Calculated properties

KSbO2 in Pbcm, orthorhombic | HSE | computed smallest direct band-gap energy Eg,dir 3.76 eV
NaAu (sodium auride) in P63/mmc, hexagonal | r²SCAN | intrinsic resistivity at 300 K 10.2 μΩ cm
RbTaB6O12 in R-3c, rhombohedral | DD-r2SCANH with spin-orbit coupling | computed bandgap energy 8.56 eV
Ba3(BO3)(PO4) in P63mc, hexagonal | DD-r2SCANH with spin-orbit coupling | energy by which the lowest direct gap exceeds the band gap with the DD-r2SCANH functional 0.00 eV
Li3Cu in Pm-3m, cubic | r²SCAN | calculated density 2.31 g/cm3 | formation energy ΔEcp relative to the most competing phases 97 meV per atom | crystal binding energy relative to isolated atoms 2.08 eV atom⁻¹ | density of states at the Fermi energy 0.33 per eV per atom
RbGeBr3 in R3c | r2SCAN+rVV10 | volume per atom 33.5 Å³ per atom; vs expt.: RbGeBr3 (Pna21): volume 34.80 Å³/atom (diffraction)
LiZnSi in F-43m, cubic | GGA-PBEsol | formation energy from the elements -0.03 eV atom⁻¹
Re2Se3S in P-1 | r2SCAN+rVV10 | computed bandgap energy 1.29 eV
IrOsO4 in Cmmm | r²SCAN | volume per atom 10.6 Å³ per atom
BaS2 (barium disulfide) in I4/mcm, tetragonal | HSE | computed bandgap energy 2.38 eV; vs expt.: BaS2 (C2/c): band gap 2.72 eV (nanostructure, diffuse reflectance)
NiCuAl2 in Fm-3m | r²SCAN | volume per atom 12.2 Å³ per atom
NaPt2H6 in P4/mmm, tetragonal | r2SCAN with the coupling to phonons | electronic specific heat coefficient γ calculated with r2SCAN 3.30 mJ/(mol K²)
Fr2NaAsI6 in Fm-3m, cubic | r2SCAN+rVV10 | static dielectric constant ε0 10.7
NaMg2In4 in P4/mmm | r²SCAN | formation energy from the elements -0.11 eV atom⁻¹
YHfNbH3 in P4/nmm, tetragonal | r²SCAN | calculated density 7.87 g/cm3 | formation energy ΔEcp relative to the most competing phases 54 meV per atom | crystal binding energy relative to isolated atoms 4.48 eV atom⁻¹ | density of states at the Fermi energy 0.42 per eV per atom
Pb3Sb2Se5Br2 in P-3m1, trigonal | HSE06+D3 | formation energy from the elements -0.52 eV atom⁻¹
LaB2C2 in I4/mcm, tetragonal | r2SCAN, quasi-harmonic to first order | r2SCAN-calculated average linear thermal expansivity at T = 300 K 4.9 ×10⁻⁶ K⁻¹ | r2SCAN average linear TEC in the range 300–1000 K 6.3 ×10⁻⁶ K⁻¹ | mode-averaged Grüneisen parameter at 300 K calculated with the r²SCAN functional 1.09 | linear thermal expansion coefficient along the a axis at 300 K (r2SCAN) 1.4 ×10⁻⁶ K⁻¹ | r2SCAN b-axis CTE at 300 K 1.4 ×10⁻⁶ K⁻¹ | r²SCAN linear thermal expansion coefficient αc at 300 K 11.9 ×10⁻⁶ K⁻¹
K7Nb6SbO21 in R-3m, rhombohedral | r²SCAN | calculated density 4.81 g/cm3 | formation energy ΔEcp relative to the most competing phases 9 meV per atom | crystal binding energy relative to isolated atoms 5.68 eV atom⁻¹
double perovskite Cs2AgAsCl6 in Fm-3m, cubic | r²SCAN | electron density-of-states effective mass 0.87 mₑ | electron effective mass in the lightest direction 0.35 mₑ | largest principal value of the conduction-band effective mass tensor 0.35 mₑ | energy of the next band above the CBM at the same k-point, relative to the CBM 2.24 eV | hole DOS mass 1.323 mₑ | lowest hole effective mass in any crystal direction 0.487 mₑ
ScAg3Hg2O2 in P-3m1 | r²SCAN | calculated density 9.90 g/cm3 | crystal binding energy relative to isolated atoms 3.61 eV atom⁻¹ | density of states at the Fermi energy 0.19 per eV per atom
Sc4B3C in R-3m, rhombohedral | r²SCAN | volume per atom 13.8 Å³ per atom
Zn4Si4Sb3As5 in P1, triclinic | r²SCAN | electron effective mass in the lightest direction 0.13 mₑ | largest principal value of the conduction-band effective mass tensor 0.18 mₑ | electron density-of-states effective mass 0.14 mₑ | energy of the next band above the CBM at the same k-point, relative to the CBM 0.39 eV | minimum CB to CB+1 separation ΔE_min around the CBM 0.34 eV | energy separation between the CBM and the opposite-spin conduction band edge 0.00 eV
KCoO2 in I-42d, tetragonal | r2SCAN+U | calculated density 3.65 g/cm3 | formation energy ΔEcp relative to the most competing phases 18 meV per atom; vs expt.: KCoO2 (tetragonal, P4/nmm): density 3.65 g/cm³ (powder, directly measured, not X-ray density)
C9H in C2/m | r²SCAN (remark: the magnetic order is undecided) | net spin moment 0.01 Bohr magnetons per atom
LaPS in P21/m, monoclinic | r2SCAN+rVV10 | calculated density 4.84 g/cm3 | formation energy ΔEcp relative to the most competing phases -69 meV per atom | crystal binding energy relative to isolated atoms 5.54 eV atom⁻¹
MgSb2O6 (magnesium antimonate) in P-31m, trigonal | the Bethe-Salpeter equation (on r2SCAN's bands) | BSE binding energy of the lowest singlet exciton 0.363 eV | splitting between the lowest singlet and the lowest bright exciton 0.000 meV | total oscillator strength of the lowest bright exciton 0.34 per nm³ | first bright exciton's oscillator strength in its most strongly absorbed polarisation 1.0 per nm³ | E(S1) − E(T1) 116.6 meV
Na2MgF4 in Cmmm, orthorhombic | r²SCAN | net spin moment 0.00 Bohr magnetons per atom
Pr4Sc5Rh7O24 in P21 | HSE (remark: 4f levels left out) | computed bandgap energy 2.67 eV
RbGeSiH in Pmn21, orthorhombic | r²SCAN | net spin moment 0.00 Bohr magnetons per atom
Mo3Re in Fm-3m, cubic | r²SCAN | calculated density 12.77 g/cm3 | formation energy ΔEcp relative to the most competing phases 24 meV per atom | crystal binding energy relative to isolated atoms 6.09 eV atom⁻¹ | density of states at the Fermi energy 0.90 per eV per atom
Ba4GeTe2 in I-42d, tetragonal | HSE | computed smallest direct band-gap energy Eg,dir 1.05 eV
Na2W2O7 (disodium ditungstate) in P-1, triclinic | HSE | computed bandgap energy 5.13 eV